* niobium monoarsenide (space group I4<sub>1</sub>md): PBEsol lattice constant a 3.438 angstrom, unit-cell edge length c 11.59 angstrom, density 8.133 g/cm3, ⟨d<sub>NN</sub>⟩ 2.602 angstrom, minimum first-shell coordination distance d<sub>min</sub> of Nb 2.602 angstrom, largest Nb–ligand distance in the first coordination shell 2.608 angstrom [experiment: a = 3.454, c = 11.684 Å (tetragonal, powder, 300 K, synchrotron XRD), density 7.93 g/cm³ (tetragonal)]
* Sr<sub>2</sub>CuNi<sub>2</sub>O<sub>5</sub> (space group Cmmm): PBE+U lattice constant a 3.954 angstrom, unit-cell parameter b 19.39 angstrom, unit-cell edge length c 3.517 angstrom
* filled skutterudite Co<sub>4</sub>SnSb<sub>12</sub>: PBE lattice constant a 9.193 angstrom
* NbTiCSi (space group P4/mmm), at 3 gigapascals: PBE lattice constant a 3.329 angstrom, unit-cell edge length c 4.864 angstrom, density 5.572 g/cm3, ⟨d<sub>NN</sub>⟩ 2.354 angstrom, minimum first-shell coordination distance d<sub>min</sub> of Si 2.354 angstrom, largest Si–ligand distance in the first coordination shell 2.432 angstrom
* TaNb<sub>3</sub>O<sub>8</sub> (space group Pmmm), +1% biaxial strain parallel to (010): PBE lattice constant a 2.945 angstrom, unit-cell parameter b 6.990 angstrom, unit-cell edge length c 7.096 angstrom, density 6.681 g/cm3, ⟨d<sub>NN</sub>⟩ 2.040 angstrom, minimum first-shell coordination distance d<sub>min</sub> of O 2.020 angstrom
* Ga<sub>3</sub>Al<sub>3</sub>N<sub>5</sub>P (space group Cm), -1.5% biaxial strain parallel to (001): PBEsol lattice constant a 11.95 angstrom, unit-cell parameter b 3.206 angstrom, unit-cell edge length c 7.803 angstrom, density 4.498 g/cm3, ⟨d<sub>NN</sub>⟩ 1.936 angstrom, minimum first-shell coordination distance d<sub>min</sub> of Al 1.852 angstrom
* HfNb<sub>2</sub>V<sub>3</sub>N<sub>6</sub> (space group P3m1), under uniaxial strain of -1% in the [11-20] direction: PBE lattice constant a 2.918 angstrom, unit-cell edge length c 16.07 angstrom, density 8.478 g/cm3, ⟨d<sub>NN</sub>⟩ 2.129 angstrom, minimum first-shell coordination distance d<sub>min</sub> of Hf 2.217 angstrom, largest Hf–ligand distance in the first coordination shell 2.235 angstrom
* Ba<sub>3</sub>Cr<sub>2</sub>O<sub>5</sub>F<sub>2</sub> (space group I4/mmm): PBE+U lattice constant a 4.051 angstrom, unit-cell edge length c 22.03 angstrom
* Al3InN4 (space group P-43m), at 3 GPa: PBE lattice constant a 4.532 angstrom, density 4.490 g/cm3, ⟨d<sub>NN</sub>⟩ 1.942 angstrom, minimum first-shell coordination distance d<sub>min</sub> of In 2.118 angstrom, largest In–ligand distance in the first coordination shell 2.118 angstrom, relative change in volume ΔV/V<sub>0</sub> -1.660 %
* Sn2S3Se (space group Ima2), +0.5% biaxial strain in the (001) plane: PBE lattice constant a 7.644 angstrom, unit-cell parameter b 10.69 angstrom, unit-cell edge length c 7.460 angstrom, density 4.494 g/cm3, ⟨d<sub>NN</sub>⟩ 2.623 angstrom, minimum first-shell coordination distance d<sub>min</sub> of Sn 2.598 angstrom
* brookite TiO2 (space group Pbca), -3% biaxial strain in the (001) plane: PBE lattice constant a 5.023 angstrom, unit-cell parameter b 8.986 angstrom, unit-cell edge length c 5.673 angstrom, density 4.144 g/cm3, ⟨d<sub>NN</sub>⟩ 1.869 angstrom, minimum first-shell coordination distance d<sub>min</sub> of Ti 1.856 angstrom [experiment: TiO2 (Pbca): a = 5.138 Å (single crystal, 298 K, single-crystal X-ray diffraction, on the paper's own axes); unstrained TiO2 (brookite, Pbca): density 4.119 g/cm³ (X-ray density)]
* Sn<sub>2</sub>Si<sub>3</sub>Ge<sub>5</sub> (space group Imm2), -1% biaxial strain parallel to (001): PBE lattice constant a 4.083 angstrom, unit-cell parameter b 20.48 angstrom, unit-cell edge length c 5.864 angstrom, density 4.638 g/cm3, ⟨d<sub>NN</sub>⟩ 2.457 angstrom, minimum first-shell coordination distance d<sub>min</sub> of Ge 2.403 angstrom